{"compound": "MgCu2-type ScNi2", "method": "GGA-PBEsol", "remark": "without LO-TO splitting", "highest optical phonon frequency at Γ [1/cm]": 356}
{"compound": "TaMo2CN2", "space_group": "Amm2", "method": "MACE-MPA-0 (machine-learned potential)", "remark": "without LO-TO splitting", "highest optical phonon frequency at Γ [1/cm]": 594}
{"compound": "S", "space_group": "P3_221", "system": "+3% uniaxial strain along [1-100], other dimensions held", "measured": "unstrained S (Fddd): highest zone-centre phonon 476.8 cm⁻¹ (vibrational spectroscopy below 20 K)", "method": "PBE+D3(BJ)", "remark": "without LO-TO splitting", "highest optical phonon frequency at Γ [1/cm]": 464}
{"compound": "Pb3HgTe4", "space_group": "R3m", "method": "MACE-MPA-0 (machine-learned potential)", "remark": "without LO-TO splitting", "highest optical phonon frequency at Γ [1/cm]": 128}
{"compound": "CsTlI2", "space_group": "P4/mmm", "method": "MACE-MPA-0 (machine-learned potential)", "remark": "without LO-TO splitting", "highest optical phonon frequency at Γ [1/cm]": 75}
{"compound": "Na2TaNbO6", "space_group": "P4/m", "method": "GGA-PBE", "remark": "without LO-TO splitting", "highest optical phonon frequency at Γ [1/cm]": 865}
{"compound": "YSc4N5", "space_group": "Immm", "method": "PET-OMAD-S (machine-learned potential)", "remark": "without LO-TO splitting", "highest optical phonon frequency at Γ [1/cm]": 645}
{"compound": "Al3PAs2", "space_group": "Imm2", "method": "PET-OMat-S (machine-learned potential)", "remark": "without LO-TO splitting", "highest optical phonon frequency at Γ [1/cm]": 409}
{"compound": "zinc-blende GaP", "space_group": "F-43m", "system": "+1% biaxial strain in the (110) plane", "measured": "unstrained GaP (zinc blende, F-43m): highest zone-centre phonon 367.3 cm⁻¹ (300 K, Raman scattering)", "method": "GGA-PBEsol", "remark": "without LO-TO splitting", "highest optical phonon frequency at Γ [1/cm]": 353}
{"compound": "AgCoO2", "space_group": "R-3m", "system": "+3% shear strain between [0001] and [11-20]", "method": "PET-OMat-S+D3(BJ) (machine-learned potential)", "remark": "without LO-TO splitting", "highest optical phonon frequency at Γ [1/cm]": 674}
{"compound": "BaTiO2S", "space_group": "Pm", "method": "DFT-LDA", "remark": "without LO-TO splitting", "highest optical phonon frequency at Γ [1/cm]": 756}
{"compound": "Cs2Pb2ClBr5", "space_group": "Fmm2", "method": "GGA-PBEsol", "remark": "without LO-TO splitting", "highest optical phonon frequency at Γ [1/cm]": 186}
{"compound": "HfZrSi2Se8", "space_group": "I-4m2", "method": "GGA-PBEsol", "remark": "without LO-TO splitting", "highest optical phonon frequency at Γ [1/cm]": 462}
{"compound": "InAlPAs", "space_group": "P3m1", "system": "+3% uniaxial strain along [11-20]", "method": "PET-MAD-S 1.6 (machine-learned potential)", "remark": "without LO-TO splitting", "highest optical phonon frequency at Γ [1/cm]": 372}
{"compound": "Fe5Mo3", "space_group": "Im-3m", "method": "SevenNet-l3i5 (machine-learned potential)", "remark": "without LO-TO splitting", "highest optical phonon frequency at Γ [1/cm]": 285}
{"compound": "PbSnTe2", "space_group": "P4/mmm", "system": "+1.5% uniaxial strain along [100]", "measured": "unstrained Pb0.5Sn0.5Te (alloy, cubic rocksalt, Fm-3m): highest zone-centre phonon 41.13 cm⁻¹ (300 K, inelastic neutron scattering)", "method": "vdW-DF", "remark": "without LO-TO splitting", "highest optical phonon frequency at Γ [1/cm]": 72}
{"compound": "TiSiC2", "space_group": "P6_3mc", "method": "PET-OMat-S (machine-learned potential)", "remark": "without LO-TO splitting", "highest optical phonon frequency at Γ [1/cm]": 765}
{"compound": "beta-brass (ZnCu)", "space_group": "Pm-3m", "method": "GGA-PBEsol", "remark": "without LO-TO splitting", "highest optical phonon frequency at Γ [1/cm]": 210}
{"compound": "NbO2", "space_group": "R-3m", "method": "r2SCAN+rVV10", "remark": "without LO-TO splitting", "highest optical phonon frequency at Γ [1/cm]": 552}
{"compound": "AlB2", "space_group": "P6/mmm", "system": "+2.25% biaxial strain in the (10-10) plane", "measured": "unstrained AlB2 (hexagonal AlB2-type, P6/mmm): highest zone-centre phonon 980 cm⁻¹ (Raman scattering)", "method": "PET-OMAD-S (machine-learned potential)", "remark": "without LO-TO splitting", "highest optical phonon frequency at Γ [1/cm]": 946}
{"compound": "CuNi3", "space_group": "Pm-3m", "method": "EAM (force field)", "remark": "without LO-TO splitting", "highest optical phonon frequency at Γ [1/cm]": 310}
{"compound": "Cd2ZnTe3", "space_group": "Imm2", "system": "+1.5% uniaxial strain along [001]", "method": "GGA-PBEsol", "remark": "without LO-TO splitting", "highest optical phonon frequency at Γ [1/cm]": 174}
{"compound": "Cd4Zn2S5Te", "space_group": "P3m1", "system": "at 0.5 GPa", "method": "Stillinger-Weber (force field)", "remark": "without LO-TO splitting", "highest optical phonon frequency at Γ [1/cm]": 441}
{"compound": "Ga4NP3", "space_group": "P-4m2", "system": "+2.25% shear strain between [100] and [001]", "method": "GGA-PBE", "remark": "without LO-TO splitting", "highest optical phonon frequency at Γ [1/cm]": 455}
{"compound": "C15 ZrW2", "system": "-2.4% biaxial strain in the (001) plane", "method": "MACE-MPA-0 (machine-learned potential)", "remark": "without LO-TO splitting", "highest optical phonon frequency at Γ [1/cm]": 203}
{"compound": "Mg2AsI", "space_group": "R3m", "system": "+3% uniaxial strain along [11-20]", "method": "MACE-MPA-0 (machine-learned potential)", "remark": "without LO-TO splitting", "highest optical phonon frequency at Γ [1/cm]": 320}
{"compound": "TiW", "space_group": "Pm-3m", "system": "+0.5% biaxial strain in the (001) plane", "method": "GGA-PBEsol", "remark": "without LO-TO splitting", "highest optical phonon frequency at Γ [1/cm]": 247}
{"compound": "PbNbAsO6", "space_group": "P312", "method": "GGA-PBE", "remark": "without LO-TO splitting", "highest optical phonon frequency at Γ [1/cm]": 704}
{"compound": "orthorhombic tridymite (SiO2)", "space_group": "C2221", "system": "+1.5% uniaxial strain along [010]", "measured": "unstrained SiO2 (rutile (stishovite), P42/mnm): highest zone-centre phonon 967 cm⁻¹ (Raman scattering)", "method": "GGA-PBEsol", "remark": "without LO-TO splitting", "highest optical phonon frequency at Γ [1/cm]": 1238}
{"compound": "NbSnS4", "space_group": "Cmmm", "method": "MACE-MPA-0 (machine-learned potential)", "remark": "without LO-TO splitting", "highest optical phonon frequency at Γ [1/cm]": 338}
{"compound": "wurtzite GaSb", "system": "-1% biaxial strain in the (10-10) plane", "measured": "GaSb (F-43m): highest zone-centre phonon 226 cm⁻¹ (by Raman scattering, on a bulk sample)", "method": "GGA-PBEsol", "remark": "without LO-TO splitting", "highest optical phonon frequency at Γ [1/cm]": 226}
{"compound": "Ru", "method": "GFN1-xTB (tight binding)", "remark": "without LO-TO splitting", "highest optical phonon frequency at Γ [1/cm]": 197}